Computed values

Hf2Ag in I4/mmm by RPBE => volume 21.3 Å³ per atom
L12 TiPd₃ by PBE => volume 15.1 Å³ per atom; vs measured: volume = 13.94 Å³/atom (diffraction)
TaNb₂W₃C₅ in Cm, #8, (010) biaxial strain, ε = -1% by PBEsol => volume 11.3 Å³ per atom
ordered Hf₀.₅Zr₀.₅GeO₄ in P2, #3, (100) biaxial strain, ε = +1% by PET-MAD-S 1.6 (machine-learned potential) => volume 12.3 Å³ per atom
MoWO6 in P4mm, -0.8% biaxial strain in the (001) plane by SevenNet-0 (machine-learned potential) => volume 14.4 Å³ per atom
CrCuSeTe in P3m1, #156 by PBEsol => volume 18.7 Å³ per atom
LiSbF₂Br₂ in Pmn2₁, #31 by PBE+D3(BJ) => volume 19.9 Å³ per atom
Mn₃Al in I4/mmm, #139 by r²SCAN => volume 13.4 Å³ per atom
Cu, at a pressure of 1.5 GPa by GFN1-xTB (tight binding) => volume 13.7 Å³ per atom; vs measured: Cu (Fm-3m) at ambient pressure: volume = 11.81 Å³/atom (diffraction)
VTiN2 in P-3m1 by LDA => volume 8.9 Å³ per atom
In₃MnFe₂O₉ in Cmcm, #63 by PBE+U => volume 12.2 Å³ per atom
BaCa₂Ti₃O₉ in Cmmm, #65 by PBE => volume 12.2 Å³ per atom
WTiV2O8 in P2/m, -1.5% uniaxial strain along [001] by MACE-MPA-0 (machine-learned potential) => volume 11.1 Å³ per atom
AlN in F4̄3m, #216 by r²SCAN => volume 10.4 Å³ per atom; vs measured: AlN (P63mc): volume = 10.43 Å³/atom (diffraction)
Zr4CN3 in R-3m by PBEsol => volume 12.1 Å³ per atom
SnAl₂HfO₆ in P4/mmm, #123 by PBE => volume 10.3 Å³ per atom
Ga₃AsSb₂ in P3m1, #156 by PET-OMAD-S (machine-learned potential) => volume 26.5 Å³ per atom
WCrO6 in P4/mmm, at 12 GPa by PBEsol => volume 12.2 Å³ per atom
ordered Zr₀.₇₅Ti₀.₂₅O₂ in I4̄2m, #121 by PBEsol => volume 10.9 Å³ per atom
Cd₃Se₂Te in P3m1, #156, P3m1 ordering, 17% unlike pairs by PET-OMat-S (machine-learned potential) => volume 32.0 Å³ per atom
LuAlO₃ in P6₃/mmc, #194 by PET-OMat-S (machine-learned potential) => volume 11.4 Å³ per atom
L12 Ni3Fe in Pm-3m, at 2.5 GPa by PBEsol => volume 10.5 Å³ per atom; vs measured: Ni3Fe (Pm-3m) at ambient pressure: volume = 11.14 Å³/atom (diffraction)
AuCu2Sn in Amm2, +1% biaxial strain in the (001) plane by PBE => volume 16.6 Å³ per atom
VN in P6₃/mmc, #194 by PET-MAD-S 1.6 (machine-learned potential) => volume 8.6 Å³ per atom; vs measured: VN (Fm-3m): volume = 8.77 Å³/atom (diffraction)